DFT results

## A7 P
r²SCAN+rVV10 results
average volume per atom: 15.8 Å³ per atom
experiment: P (Cmce): volume = 19.03 Å³/atom (293 K, diffraction)

## TaIrCu4 (space group #216)
optB86b-vdW results
calculated electronic band gap: 0.00 eV

## C4H4I2HgN2 (space group #15), fixed C4H4Br2HgN2 cell
rVV10 results
me*: 1.01 m_e

## GdSF (space group P4/nmm)
DFT (PBEsol) results
cell length a: 3.790 angstrom
unit-cell edge length c: 6.810 angstrom
crystal density: 7.073 g cm⁻³
mean nearest-neighbour distance: 2.575 angstrom
experiment: a = 3.834, c = 6.852 Å (single crystal, 293 K, single-crystal X-ray diffraction), density = 6.85 g/cm³ (tetragonal PbFCl type, X-ray density)

## TlCuSe (space group #129)
DFT-LDA results
remark: without LO-TO splitting
highest Γ-point phonon frequency: 173 cm^-1

## CsFe2Sb2 (space group I4/mmm)
optB88-vdW results
N(E) within ~0.2 eV of EF: 0.556 states/eV per atom
spin polarization near EF: 32.34 %
highest spin magnetic moment among all atomic sites: 1.922 μB

## tetragonal BaWO4, uniaxial strain ε = -2.4% along [001]
GW (G0W0@r²SCAN) results
calculated electronic band gap: 7.19 eV

## Dy2CuGa (space group #123)
DFT (PBEsol) results
remark: not the ground state
average volume per atom: 21.0 Å³ per atom

## Sn (space group #63), under biaxial strain of +1.5% in the (001) plane
DFT (r2SCAN) results
average volume per atom: 38.9 Å³ per atom
experiment: unstrained Sn (I41/amd): volume = 27.06 Å³/atom (298 K, diffraction)

## PbCrF6 (space group #166)
DFT (PBEsol) results
N(E) within ~0.2 eV of EF: 0.779 states/eV per atom
spin polarization near EF: 100 %
highest spin magnetic moment among all atomic sites: 1.922 μB

## AlB2 (space group #191), +3.6% shear deformation between [11-20] and [1-100]
DFT (PBEsol) results
N(E) within ~0.2 eV of EF: 0.124 states/eV per atom
E_strained − E_unstrained: 8.294 meV per atom
shear stress σs: 8.539 GPa

## ZrAuAl (space group #74)
DFT-LDA results
remark: doubtful: the average over energy may be far from the value at the Fermi level itself, and can even change the other way
N(E) within ~0.2 eV of EF: 1.145 states/eV per atom

## Sc5PtAu4 (space group P4/mmm)
hybrid DFT (HSE06) results
calculated electronic band gap: 0.00 eV

## RhPt2AlGa (space group #65), under biaxial strain of +2.4% in the (100) plane
DFT (r2SCAN) results
average volume per atom: 15.0 Å³ per atom

## Li2TlAsS4 (space group #121), under biaxial strain of +1.5% in the (100) plane
hybrid DFT (HSE06) results
calculated electronic band gap: 2.39 eV

## LuBiAl2O6 (space group #123)
DFT (PBEsol) results
remark: without LO-TO splitting
highest Γ-point phonon frequency: 794 cm^-1